Simulation summary

With M06-2X, we obtain for K₅PdAgO₂ [P4/mmm] (under uniaxial strain of -1% in the [001] direction) (remark: doubtful) a computed band gap of 2.96 eV.

With GW (G0W0 from PBE), we obtain for Cs₃Cl₂Br [P6̄m2] (under uniaxial strain of +0.8% in the [0001] direction) a computed band gap of 6.87 eV.

With GW (G0W0 from r2SCAN), we obtain for C2F4 [P21/c] (at 6 GPa) a computed band gap of 9.31 eV.

Calculations on CaPdSi₂Ge [I4mm] with DFT-PBEsol yield a computed band gap of 0.00 eV.

Calculations on YMnCuSb₂ [I4̄m2] with DFT-HSE06 (remark: not the ground state) yield a computed band gap of 0.00 eV.

Measurements on SrS2 (C2/c) find a band gap of 2.47 eV (nanostructure, diffuse reflectance). Calculations on strontium disulfide [Pnma] with HLE16 yield a computed band gap of 1.47 eV.

When unstrained Nb3Ir (Pm-3n) is measured, the band gap is 0 eV (a metal, no gap). Calculations on A15 Nb₃Ir ((111)-plane biaxial strain: +2.4%, cell clamped out of plane) with DFT (LDA) yield a computed band gap of 0.00 eV.

Calculations on Ag₂Si₃ [P3̄m1] with DFT-HSE06 yield a computed band gap of 0.00 eV.

Calculations on SnPtO₄ [Cmmm] ((100) biaxial strain, ε = -0.75%) with DFT-HSE06 yield a computed band gap of 1.52 eV.

With TM, we obtain for MgHfZn [P4/nmm] a computed band gap of 0.00 eV.

Calculations on Cu2CaGeTe4 [C2] with DFT-HSE06 yield a computed band gap of 0.66 eV.

Calculations on Hf₄ZrTiN₄O₆ [Cm] (at 4 GPa) with TASK yield a computed band gap of 2.95 eV.

As measured, VN (NaCl type, Fm-3m) at ambient pressure has a band gap of 0 eV (a metal, no gap). With DFT-HSE06, we obtain for rock-salt vanadium mononitride [Fm3̄m] (at 8 GPa) a computed band gap of 0.00 eV.

With r2SCAN+rVV10, we obtain for C₆H₂₃N₃NiO₇Te [P1̄] a computed band gap of 1.65 eV.

Calculations on MgHgMn₂Te₄ [R3m] with DFT-r2SCAN (remark: not the ground state) yield a computed band gap of 0.64 eV.

Calculations on HgIn₄Sb₄Te [R3m] with DFT-HSE06 yield a computed band gap of 0.19 eV.

With DFT (LDA), we obtain for Nb₂CrFe₃ [P6₃/mmc] (under uniaxial strain of +2.4% in the [0001] direction) a computed band gap of 0.00 eV.

Calculations on Al₂BiO₅ [C2/c] with DFT-HSE06 yield a computed band gap of 0.00 eV.

With DFT-HSE06, we obtain for Nb₂RhCu₃Al₂ [P3m1] (keeping the Hf₂RhCu₃Al₂ lattice) a computed band gap of 0.00 eV.

With DFT-PBEsol, we obtain for HfTiZr₂O₂ [Pm] (Pm configuration, 46% heteroatomic pairs) a computed band gap of 0.00 eV.

Calculations on Cr₃NbHf₂N₆ [P3m1] (at 10 GPa) with PBEsol+DMFT yield a computed band gap of 0.00 eV.

Experimentally, CdS (P63mc) has a band gap of 2.4 eV (bulk). Calculations on cadmium sulphide [R3m] with r2SCANh yield a computed band gap of 2.17 eV.

With DFT-HSE06, we obtain for ScAuIn5 [P4/mmm] a computed band gap of 0.00 eV.

With HISS, we obtain for C₁₈H₈N₄O₂ [C2/m] (at 1 GPa) a computed band gap of 2.94 eV.